Calculated properties

formula	symmetry	system	experimental value	theory	remark	result
FeB-type HfSi	-	(100) surface plane, thickness t = 13.6 Å	-	PET-MAD-S 1.6 (machine-learned potential)	-	specific surface energy 2.75 J/m^2
tetragonal PtIr2Au3	P4mm	-	-	PET-MAD-S 1.6 (machine-learned potential)	-	elastic stiffness constant C44 32.63 GPa; maximum zone-centre vibrational frequency of the computational cell 203.1 cm⁻¹
tetragonal In3AsSb2	I-4m2	(100) surface plane, thickness t = 9.1 Å	-	DFT (PBEsol)	-	electron affinity (EA) 4.01 eV
tetragonal ordered Sn0.5Si0.5	I-4m2	(100) surface plane, thickness t = 10.7 Å	-	DFT (PBE)	-	density of states N(E) averaged over approximately EF ± 0.2 eV 0.453 states/eV per atom
hexagonal Y2O2S	P-3m1	(11-20) surface, 7.5 Å film	-	DFT (PBEsol)	-	average nearest-neighbor distance 2.272 Å; separation of the film's two opposite outermost atomic planes 5.869 Å; minimum interatomic distance 2.124 Å
CaCd3	Pm-3m	(111) surface, 13.2 Å film	-	DFT (r2SCAN)	doubtful: it includes the strain energy of another functional's geometry	specific surface energy 0.52 J/m^2
orthorhombic TiW4	Fmmm	-	-	DFT (PBEsol)	-	average volume per atom 15.7 A^3/atom
orthorhombic Nb3MoN4	Pmm2	-	-	DFT (r2SCAN)	-	lattice parameter a 2.939 Å; b-axis lattice constant 5.716 Å; unit-cell parameter c 5.076 Å
hexagonal WO2	P6_3/mmc	two-dimensional crystal, 3 layers thick	-	rev-vdW-DF2	-	electron affinity (EA) 5.27 eV
Mn2Cu3	C2/m	(100) surface, 3.7 Å film	-	DFT (PBE)	doubtful: it includes the strain energy of another functional's geometry	specific surface energy 1.97 J/m^2
trigonal Sc5InN6	P-3m1	Si_N center (site 3 of 3), sublattice concentration 1/18	-	DFT-LDA	doubtful: it includes the strain energy of another functional's geometry	substitution energy 6.97 eV
Sb2Se2Te	R-3m	neutral H interstitial, under +1% of biaxial strain in the (0001) plane (on the ordered crystal's own axes), 35-atom cell, from the pure elements	-	PBE+D3(BJ)	-	formation enthalpy 0.95 eV
ScAlN2	R-3m	(11-20) surface, 4.5 Å film	-	DFT (PBEsol)	-	average nearest-neighbor distance 2.014 Å; separation of the film's two opposite outermost atomic planes 3.107 Å; minimum interatomic distance 1.934 Å
ZnGeSb2	P-4m2	-	-	rev-vdW-DF2	doubtful	mean Fermi velocity ⟨vF⟩ 5.130 10⁵ m/s
cubic ZnSe	-	(110) surface plane, thickness t = 10.0 Å	electron affinity = 4.12 eV ((110) face, photoemission ionisation energy minus band gap)	DFT-LDA	-	electron affinity (EA) 4.24 eV
rhombohedral GeBiSbTe4	R3m	two-dimensional crystal, 2 layers thick	bulk GeBiSbTe4 (trigonal, R-3m): band gap = 0.2 eV	rev-vdW-DF2	-	theoretical Eg (direct) 0.515 eV
wurtzite ZnS	P6_3mc	(11-20) surface plane, thickness t = 5.8 Å	ZnS (cubic, F-43m): electron affinity = 3.9 eV (298 K)	HSE06@PBE	-	electron affinity (EA) 3.23 eV
RuIrSi2	-	film with its surfaces parallel to the (110) planes, ≈15 Å thick, Ru → Pd substitution at the outermost Ru sites	-	DFT (PBEsol)	-	electron work function 4.81 eV
monoclinic Fe2CoNiB2	Cm	-	-	revPBE	doubtful: it includes the strain energy of another functional's geometry	energy of mixing ΔE_mix (reference states: Fe3NiB2 and Co3NiB2, both in space group Fmm2) 0.864 meV/atom
In2AlGaAsSb3	Amm2	Cd substituting for Ga, 1 in 4	-	DFT (PBE)	-	theoretical occupied-unoccupied gap 0.000 eV
MoSi2-type Hf2Cu	-	(001) surface plane, thickness t = 5.6 Å	-	WC	doubtful: it includes the strain energy of another functional's geometry	specific surface energy 2.62 J/m^2
monoclinic Te2TiO6	P2_1/c	-	-	DFT (PBEsol)	-	average volume per atom 16.1 A^3/atom
ZrNi2	Fd-3m	Co substituting for Ni, 1 in 16	-	DFT (PBEsol)	-	lattice parameter a 6.867 Å; average bond length at the dopant site (6 nearest neighbors) 2.427 Å; per-atom volume change ΔV/V0 -0.281 %
LiSbTe2	P-421m	Br substituting for Te, 1 in 16	-	DFT (PBEsol)	-	lattice parameter a 7.361 Å; unit-cell parameter c 4.304 Å; average bond length at the dopant site (5 nearest neighbors) 2.983 Å; per-atom volume change ΔV/V0 0.232 %
rhombohedral LiNaClBr	R3m	at a (0001) biaxial strain of -1.5%	-	optB86b-vdW	-	theoretical maximum gap around the Fermi energy 4.463 eV; theoretical occupied-unoccupied gap 4.463 eV
tetragonal Nb2WMo2	I4/mmm	(101) surface plane, thickness t = 6.3 Å	-	MACE-MPA-0 (machine-learned potential)	-	specific surface energy 2.90 J/m^2
rhombohedral Bi2Te3	R-3m	two-dimensional crystal, 1L nanosheet	-	PBE+D3(BJ)	-	directional harmonic mean hole mass ⟨1/mh*⟩⁻¹ 0.423 m_e
NbWSi4	Cmmm	(010) surface, 16.1 Å film	-	SevenNet-0 (machine-learned potential)	-	specific surface energy 1.24 J/m^2
triclinic ordered Sb2Se0.5Te2.5	P-1	Se_Sb^0 center (next to 1 Se and 5 Te), 30-atom simulation cell	-	DFT (PBE)	-	theoretical occupied-unoccupied gap 0.000 eV
trigonal HfTaNbC3	P3m1	(11-20) surface plane, thickness t = 4.8 Å	-	DFT (PBEsol)	-	specific surface energy 3.80 J/m^2
orthorhombic MgIn2Sn	Cmmm	-	-	DFT (r2SCAN)	-	ΔEf -0.01 eV atom⁻¹
trigonal Bi5SbTe6	P3m1	-	-	PBE+D3(BJ)	-	lattice parameter a 4.398 Å; unit-cell parameter c 23.73 Å